At the MACE-MPA-0 (machine-learned potential) level, the (100) surface of NaAgO2 in C2/m (8.4 Å film) shows a surface formation energy of 0.3 J/m^2.

According to PBE, Ga substituting for Al in Ti2AlC MAX phase in P63/mmc (1 in 8) has an a of 3.069 angstrom, a lattice constant c of 13.71 angstrom, a ⟨d_NN⟩ (dopant site, 12-fold coordination) of 2.974 angstrom and a lattice volume change on a per-atom basis of -0.149 %.

According to HSE06, a sheet of NiGaS₂Br₂ in Pmm2, orthorhombic (1 layer) (remark: doubtful) has a largest single-site spin moment (m_max) of 0.642 μ_B.

At the PBE level, the (100) surface of YB4 in P4/mbm (14.2 Å film) shows a calculated band gap of 0.0 eV. In experiments on bulk YB4 (tetragonal, P4/mbm), the band gap is 0 eV (a metal, no gap).

At the revPBE level, a (0001) film of AuAg3 (about 7 Å thick) (remark: doubtful) shows a density of electronic states g(E) within roughly 0.2 eV on either side of the Fermi level of 0.463 states/eV per atom.

At the PBEsol level, neutral antisite platinum on the molybdenum sublattice in Cr3Si-type Mo₃Pt (32-atom cell) shows a density of electronic states g(E) within roughly 0.4 eV on either side of the Fermi level of 0.896 states/eV per atom.

At the r2SCAN level, ThRhAl in P6̄2m, hexagonal shows an a of 7.162 angstrom, a lattice constant c of 4.159 angstrom, a D_calc of 9.759 g cm⁻³, an average nearest-neighbour interatomic distance of 2.801 angstrom and a smallest interatomic separation of 2.639 angstrom. When it is measured, a = 7.183, c = 4.12 Å.

According to r2SCAN, a (101)-oriented surface of Bi₂O₂Te in I4/mmm, tetragonal (3.8 Å film) has an IP of 4.7 eV.

At the PBE level, the (001) surface of GaAl2 in I4/mmm (17.6 Å film) shows an average nearest-neighbour interatomic distance of 2.868 angstrom, a slab thickness d between the centres of the outermost atoms of 16.05 angstrom and a smallest interatomic separation of 2.820 angstrom.

At the EAM (force field) level, Co₂Ag in I4/mmm, tetragonal shows a cell volume per atom of 13 Å3/atom.

According to vdW-DF-C09, HfZrAs₄ in Pmn2₁, orthorhombic (remark: doubtful: it includes the strain energy of another functional's geometry) has a formation energy of -0.8 eV/atom.

According to PBEsol, a neutral carbon monovacancy (site 1 of 3) in moissanite-6H (SiC) (48-atom cell) has a calculated largest gap near E_F of 0.784 eV and a calculated energy gap between occupied and unoccupied states of 0.239 eV. Experiment gives undoped SiC (6H, P63mc) a band gap of 3.0 eV (300 K).

According to PBEsol, LaMn₂Si₂ in I4/mmm, tetragonal has a density of electronic states g(E) within roughly 0.2 eV on either side of the Fermi level of 0.594 states/eV per atom, a spin polarization near the Fermi level of -5.07 % and a largest single-site spin moment (m_max) of 1.756 μ_B. Experiment gives LaMn2Si2 (I4/mmm) an ordered moment of 2.4 μB (for Mn, roughly, the total moment in a canted structure, at 2 K, by neutron diffraction).

According to MACE-MPA-0 (machine-learned potential), galena (PbS) in Fm-3m has a formation energy of -0.5 eV/atom. Experiment gives PbS (Fm-3m) a formation enthalpy of -24 kcal/mol (galena, 298 K).

At the r2SCAN level, a tellurium-on-arsenic substitution in GaAlNAs in R3m, rhombohedral (1 in 7) shows a density of electronic states g(E) within roughly 0.4 eV on either side of the Fermi level of 0.083 states/eV per atom.

At the PBE level, a (010) film of Ta₂O₅ (about 13 Å thick, with Se for the outermost O) shows a density of electronic states g(E) within roughly 0.2 eV on either side of the Fermi level of 0.376 states/eV per atom.

At the revPBE level, a silicon-on-antimony substitution in β-AgMgSb (1 in 8) shows a density of electronic states g(E) within roughly 0.4 eV on either side of the Fermi level of 0.315 states/eV per atom.

According to EAM (force field), FeNi6 in C2/m has a G_VRH of 76.84 GPa, a modulus of elasticity (Hill average) of 200.2 GPa, a Poisson's ratio (Voigt–Reuss–Hill average) of 0.302, a longitudinal sound speed in the polycrystalline material of 5.549 km/s, an aggregate shear-wave velocity V_S of 2.953 km/s and a θ_D from elastic constants of 441.9 K.

According to PBEsol, Tl₃AsSe₃ in R3m, rhombohedral has a formation energy of -0.3 eV/atom.

According to r2SCAN, Sn₂Si₃Ge₃C₂ in P3m1, trigonal (remark: doubtful: it includes the strain energy of another functional's geometry) has a formation energy of 0.4 eV/atom.

At the PBE level, Ir3Pt in Pm-3m shows a density of electronic states g(E) within roughly 0.4 eV on either side of the Fermi level of 1.295 states/eV per atom, a Drude ħω_p (rms average over x, y and z) of 9.123 eV, a directionally averaged resistivity–mean free path product of 3.682 10⁻¹⁶ Ω m² and a ΔE_mix vs. Fm3̄m Pt and Fm3̄m Ir of 93.90 meV/atom.

At the PBEsol level, a tin-on-antimony substitution (site 1 of 2) in GaAl₄As₃Sb₂ in Cm, monoclinic (1 in 6) shows a substitution energy of 1.0 eV.

At the PBE level, a (110)-oriented surface of L10 PtZn (12.2 Å film) shows a surface formation energy of 1.5 J/m^2.

At the PBE level, neutral antisite molybdenum on the tellurium sublattice (next to 3 Mo) in WMoS₂Te₂ in P3m1, trigonal (24-atom cell) shows a total spin moment per cell of 2 μ_B and a largest single-site spin moment (m_max) of 1.948 μ_B.

At the PBEsol level, a neutral native oxygen interstitial in ZrTiO₄ in I4₁/a, tetragonal (24-atom cell, from the pure elements) shows an E_form of 1.7 eV.

According to LDA, a sheet of AgCdSb₃ in I4mm, tetragonal (2 layers) has a cleavage energy of 0.5 J/m^2.

According to PBE, CaMg₃F₈ in Immm, orthorhombic has a static dielectric constant ε_0 of 7.

At the optB88-vdW level, NiPtGeSi in Pm, monoclinic shows a density of electronic states g(E) within roughly 0.4 eV on either side of the Fermi level of 0.336 states/eV per atom and a mixing enthalpy with respect to P21/m Ni₂GeSi and P21/m Pt₂GeSi of 16.07 meV/atom.

At the r2SCAN level, neutral antisite arsenic on the gallium sublattice in GaAl₂As₃ in P3m1, trigonal (24-atom cell, from the pure elements) shows an E_form of 2.3 eV.

According to HSE06@PBE, a sheet of Mo₂S₃Se in P2₁/m, monoclinic (1 layer) (remark: doubtful) has a CBM depth below vacuum of 4.0 eV.

At the PBE level, a neutral native nitrogen interstitial in Li₁₆Nb₂N₈O in R3̄, rhombohedral (27-atom cell) shows a largest displacement of a host atom of 0.642 angstrom.

At the optB88-vdW level, a sheet of 1T-PtSe2 in P-3m1 (3 layers) shows an IP of 5.1 eV.